LuTaRu$_2$ (space group Fm-3m)
functional: PBE
calculated bandgap: 0.00 eV

TlReCl$_6$ (space group F-43m)
functional: r2SCAN
formation energy per atom: -0.94 eV atom⁻¹

BaSeS$_2$ (space group P-42$_1$m)
functional: PBE
calculated minimum direct band gap: 1.27 eV

Lu$_4$Y$_2$Os$_9$Al$_3$ (space group R-3m)
functional: r2SCAN
max. atomic moment: 0.50 μB
magnetisation μ$_{0M}$: 0.14 T
absolute value of the spin polarization at E$_F$: 38 %
min(E$_{non}$-FM) − E$_{FM}$: 3 meV per magnetic atom

KNaFeO(PO$_4$) (space group P2$_1$/m)
functional: HSE06
net magnetic moment μ: 0.00 μ_B/atom

Y$_2$GeTe (space group R-3m)
functional: PBE
formation energy per atom: -1.22 eV atom⁻¹

MnInZrF$_9$ (space group P3m1)
functional: r2SCAN
crystal density: 3.40 g cm⁻³
formation energy with respect to competing phases: 36 meV/atom
cohesive energy E$_c$: 4.91 eV atom⁻¹

ThOTe (thorium oxide telluride) (space group P4/nmm)
functional: r2SCANh
calculated bandgap: 1.59 eV
experimental value: optical gap = 1.45 eV (at an unstated temperature, by optical absorption, on a single crystal)

Al$_3$AsO$_6$ (space group R-3)
functional: r2SCAN+rVV10
crystal density: 4.02 g cm⁻³
formation energy with respect to competing phases: 9 meV/atom
cohesive energy E$_c$: 5.98 eV atom⁻¹

Ca$_3$TaSb$_5$ (space group P6$_3$/mcm)
functional: r2SCAN
formation energy per atom: -0.68 eV atom⁻¹

Li$_2$TcCl$_6$ (space group P-31m)
functional: r2SCAN
net magnetic moment μ: 0.00 μ_B/atom

TiPdAl (space group P-62m)
functional: r2SCAN
crystal density: 6.44 g cm⁻³
cohesive energy E$_c$: 4.80 eV atom⁻¹
DOS at the Fermi level: 0.27 per eV per atom